Computed values

formula & space group & method & result & experiment \\
\hline
monoclinic LiTl$_{3}$Zr$_{2}$S$_{6}$ (lithium thallium zirconium sulfide) & C2/m, no. 12 & DFT (r2SCAN) & computed least direct gap 1.59 eV; computed band gap with spin-orbit coupling 1.14 eV & - \\
monoclinic C$_{5}$H$_{6}$O$_{6}$U & P2$_{1}$/c, no. 14 & hybrid DFT (HSE06) & computed least direct gap 4.66 eV; computed band gap with spin-orbit coupling 4.41 eV; computed least direct gap with spin-orbit coupling 4.41 eV & - \\
C15H10O6Zn & P2/c & r²SCAN+rVV10 & computed least direct gap 2.72 eV & - \\
cubic ordered Rb$_{0.25}$K$_{0.75}$Cl & Pm-3m, no. 221 & r²SCAN+rVV10 & computed least direct gap 5.67 eV & - \\
NaBa3NbO6 & R-3c & hybrid DFT (HSE06) & computed least direct gap 4.64 eV; computed band gap with spin-orbit coupling 4.63 eV & - \\
BiSiTe3 & R-3 & GW (G0W0 from r²SCAN) & computed least direct gap 1.43 eV; quasiparticle weight at valence top 0.76; quasiparticle weight at conduction bottom 0.77; computed band gap with spin-orbit coupling 0.67 eV; computed least direct gap with spin-orbit coupling 0.67 eV & band gap = 0.25 eV (infrared absorption edge) \\
C20H22F4O6S2 & C2 & hybrid DFT (HSE06) & computed least direct gap 5.26 eV; computed band gap with spin-orbit coupling 5.24 eV & - \\
Rb2Ga2O(OH)6 & Aea2 & hybrid DFT (HSE06) & computed least direct gap 5.72 eV; computed band gap with spin-orbit coupling 5.68 eV & - \\
Rb2C2 & Pnma & DFT (r2SCAN) & computed least direct gap 4.02 eV & - \\
rhombohedral ScIn$_{2}$CrS$_{6}$ (scandium indium chromium sulfide) & R3, no. 146 & hybrid DFT (HSE06) & computed least direct gap 2.46 eV & - \\
KSr2AtO6 & R-3 & hybrid DFT (HSE06) & computed least direct gap 3.49 eV; computed band gap with spin-orbit coupling 3.14 eV; computed least direct gap with spin-orbit coupling 3.54 eV & - \\
tetragonal Ce$_{2}$Th$_{3}$O$_{9}$ (cerium thorium oxide) & I-4m2, no. 119 & r²SCAN+U & computed least direct gap 0.68 eV; computed band gap with spin-orbit coupling 0.61 eV & - \\
monoclinic K$_{3}$Lu$_{2}$As$_{3}$ (potassium lutetium arsenide) & P2$_{1}$/m, no. 11 & r²SCAN+rVV10 & computed least direct gap 0.93 eV & - \\
RbKPdH2 & I4mm & DFT (r2SCAN) & computed least direct gap 1.52 eV & - \\
CaO3 & Aea2 & GW (G0W0 from r²SCAN) & computed least direct gap 6.03 eV; quasiparticle weight at valence top 0.78; quasiparticle weight at conduction bottom 0.81 & - \\
rhombohedral SrPuCl$_{6}$ (strontium plutonium chloride) & R-3, no. 148 & hybrid DFT (HSE06) & computed least direct gap 2.89 eV & - \\
orthorhombic CsCdNpS$_{3}$ (cesium cadmium neptunium sulfide) & Cmcm, no. 63 & hybrid DFT (HSE06) & computed least direct gap 2.39 eV & - \\
rhombohedral gallium dibromide (GaBr$_{2}$) & R3c, no. 161 & r²SCAN+rVV10 & computed least direct gap 3.64 eV & - \\
triclinic C$_{17}$H$_{14}$ClNO$_{5}$ & P-1, no. 2 & hybrid DFT (HSE06) & computed least direct gap 3.27 eV; computed band gap with spin-orbit coupling 3.21 eV & - \\
InBr3 & R-3 & hybrid DFT (HSE06) & computed least direct gap 3.85 eV; computed band gap with spin-orbit coupling 3.68 eV; computed least direct gap with spin-orbit coupling 3.70 eV & - \\
monoclinic C$_{12}$H$_{15}$ClO$_{3}$S & C2, no. 5 & hybrid DFT (HSE06) & computed least direct gap 4.70 eV; computed band gap with spin-orbit coupling 4.60 eV & - \\
K2LiInBr6 & P21/c & r²SCAN+rVV10 & computed least direct gap 3.04 eV & - \\
tetragonal KCuAsO$_{4}$ & I-4, no. 82 & hybrid DFT (HSE06) & computed least direct gap 3.76 eV & - \\
Ba2ZnSbP & P21/m & r²SCAN+rVV10 & computed least direct gap 0.64 eV; computed band gap with spin-orbit coupling 0.60 eV & - \\
orthorhombic RbGeCl$_{5}$ & Imm2, no. 44 & hybrid DFT (HSE06) & computed least direct gap 4.12 eV; computed band gap with spin-orbit coupling 4.12 eV & - \\
Ag3 Br2 Cl6 U1 & C2/m, #12 & r²SCAN+U & computed least direct gap 0.89 eV; computed band gap with spin-orbit coupling 0.71 eV & - \\
orthorhombic silver(II) fluoride (AgF$_{2}$) & Cmce, no. 64 & hybrid DFT (HSE06) & computed least direct gap 2.75 eV & AgF2 (alpha-AgF2, Pbca): band gap = 2.2 eV (ceramic, spectroscopic ellipsometry) \\
monoclinic C$_{2}$HAg$_{2}$ClN$_{2}$S$_{2}$ & P2$_{1}$/c, no. 14 & hybrid DFT (HSE06) & computed least direct gap 3.24 eV; computed band gap with spin-orbit coupling 3.20 eV & - \\
orthorhombic Na$_{3}$IO$_{4}$ & Pmn2$_{1}$, no. 31 & hybrid DFT (HSE06) & computed least direct gap 3.23 eV; computed band gap with spin-orbit coupling 3.21 eV; computed least direct gap with spin-orbit coupling 3.21 eV & - \\
tetragonal Fr$_{2}$(HF$_{2}$)F$_{2}$ & P4/mmm, no. 123 & hybrid DFT (HSE06) & computed least direct gap 4.30 eV; computed band gap with spin-orbit coupling 4.20 eV & - \\
orthorhombic RbLaF$_{4}$ (rubidium lanthanum fluoride) & Pnma, no. 62 & hybrid DFT (HSE06) & computed least direct gap 9.21 eV; computed band gap with spin-orbit coupling 9.08 eV & - \\
cubic GeAs$_{4}$S$_{8}$ & F-43m, no. 216 & GW (G0W0 from r²SCAN) & computed least direct gap 2.06 eV; quasiparticle weight at valence top 0.74; quasiparticle weight at conduction bottom 0.77; computed band gap with spin-orbit coupling 1.47 eV; computed least direct gap with spin-orbit coupling 2.05 eV & - \\